Formula, Space group, Case, Functional, Remark, Result, measured
Ti2Ni2GaP, R3m, -, GGA-PBE, -, incompressibility 147 GPa, -
CdK2SiSe4, "I-4, tetragonal", "uniaxial strain ∥ [110]: +1.5%, transverse dimensions constant", GGA-PBE, without LO-TO splitting, highest optical phonon frequency at Γ 389 1/cm, -
BiIn7Au4, "Amm2, orthorhombic", "+2.4% (100) biaxial strain, out-of-plane dimension fixed", PET-OMat-S (machine-learned potential), -, E_strained − E_unstrained 8.858 meV/atom; avg. in-plane stress (+ = tension) 2.172 GPa, -
fcc Pd, -, -, GGA-PBE, -, incompressibility 169 GPa, bulk modulus 181 GPa
PdHfSi, "Pnma, orthorhombic", P = 15 GPa, r2SCAN+rVV10, without LO-TO splitting, highest optical phonon frequency at Γ 412 1/cm, -
CrNaN2, "I-42d, tetragonal", under biaxial strain of +1.6% in the (001) plane, r²SCAN, -, net magnetic moment μ 0.25 μB/atom, -
Hf3ZrSi8, "Cm, monoclinic", in the ZrTi3Si8 lattice, r²SCAN, -, mean density of states in a window of roughly ±0.4 eV centred on E_F 0.196 states/eV per atom, -
SnTiO4, "C2, monoclinic", -, GGA-PBEsol, -, mean atomic volume 23.6 A^3/atom, -
cotunnite HfO2, "Pnma, orthorhombic", under biaxial strain of -1.5% in the (100) plane, r²SCAN, -, E_strained − E_unstrained 6.642 meV/atom; avg. in-plane stress (+ = tension) -7.327 GPa, -
Ba2CaSn3O9, P-3m1, -, r²SCAN, -, calculated minimum direct energy gap 2.111 eV, -
Ba2ZrPbO6, Fm-3m, -, optB88-vdW, -, wavenumber of the lowest-lying optical phonon at the Brillouin zone centre (negative if imaginary) -102.1 1/cm, -
Ni2BaPAs, "P4mm, tetragonal", spins antiparallel between neighbouring (001) planes, rVV10, -, mean density of states in a window of roughly ±0.4 eV centred on E_F 0.634 states/eV per atom; largest on-site spin moment 0.327 μB, -
Cu3S2, "P4mm, tetragonal", -, GGA-PBEsol, -, mean atomic volume 14.6 A^3/atom, -
θ-TaN, -, -, GGA-PBEsol, -, C33 858.6 GPa; C44 255.2 GPa; ν_H 0.215; longitudinal sound velocity v_l (polycrystalline) 6.817 km s⁻¹; polycrystalline shear wave velocity 4.105 km s⁻¹; θ_D from elastic constants 614.3 K, -
FeTaSe4, Cmmm, -, r2SCAN+rVV10, not the ground state, net magnetic moment μ 0.58 μB/atom, -
Cd4SeTe3, "R3m, rhombohedral", under biaxial strain of +1% in the (10-10) plane, GGA-PBEsol, -, E_strained − E_unstrained 1.095 meV/atom; avg. in-plane stress (+ = tension) 0.629 GPa, -
HfMnPt, P-62c, -, GGA-PBE, -, mean atomic volume 17.4 A^3/atom, -
PtSnSe4, "P-3m1, trigonal", "-1.5% (0001) biaxial strain, out-of-plane dimension fixed", DFT-LDA, -, mean density of states in a window of roughly ±0.2 eV centred on E_F 0.169 states/eV per atom, -
InGa3Se2S2, P3m1, -, PBE+D4, -, mean atomic volume 23.9 A^3/atom, -
α-FeSO4, "Cmcm, orthorhombic", spins antiparallel between neighbouring (010) planes, revPBE, -, net magnetic moment μ 0.00 μB/atom, -
Al4SbAs3, P-43m, +1.5% biaxial strain in the (001) plane, GW (G₀W₀@PBE), -, calculated minimum direct energy gap 1.161 eV, -
Na2Li2OSe, R-3m, -, GGA-PBEsol, doubtful, directionally averaged hole effective mass (harmonic mean) 0.683 m_e, -
MoW2Si6, "C222, orthorhombic", under biaxial strain of -1% in the (010) plane, GGA-PBEsol, -, E_strained − E_unstrained 4.570 meV/atom; avg. in-plane stress (+ = tension) -5.487 GPa, -
CuW, "P4/mmm, tetragonal", -, GGA-PBEsol, -, mean atomic volume 13.6 A^3/atom, -
BaCaZr2O6, Fm-3m, -, PET-OMat-S (machine-learned potential), -, mean atomic volume 14.7 A^3/atom, -
Gd2MgGe2, "P4/mbm, tetragonal", under biaxial strain of -0.5% in the (100) plane, GGA-PBEsol, -, mean density of states in a window of roughly ±0.2 eV centred on E_F 0.335 states/eV per atom; spin polarisation near the Fermi level -4.09 %; largest on-site spin moment 6.822 μB; E_strained − E_unstrained 0.583 meV/atom; avg. in-plane stress (+ = tension) -0.738 GPa, -
GaInSeTe, "R3m, rhombohedral", under biaxial strain of -1.2% in the (0001) plane, HSE06@PBE, -, calculated minimum direct energy gap 1.164 eV, -
ZrGe4SiN8, R3m, -, PET-OMAD-S (machine-learned potential), -, G_VRH 118.2 GPa; Hill-averaged Young's modulus 303.8 GPa; C11 427.9 GPa; C12 155.8 GPa; C13 124.3 GPa; C33 454.3 GPa, -
rhombohedral BaTiO3, R3m, +1% biaxial strain in the (0001) plane, GLLB-SC, -, directionally averaged hole effective mass (harmonic mean) 2.148 m_e, -
AlGaAs2, "Pmn21, orthorhombic", -, PET-OMAD-S (machine-learned potential), -, E − E(Cm ordering) -0.523 meV/atom, -
Cu2AgPt, "R-3m, rhombohedral", -, PET-OMAD-S (machine-learned potential), -, wavenumber of the lowest-lying optical phonon at the Brillouin zone centre (negative if imaginary) 34.43 1/cm, -
GaInPSb, "R3m, rhombohedral", under uniaxial strain of +2.25% in the [0001] direction, GGA-PBEsol, -, average lateral strain -0.643 %, -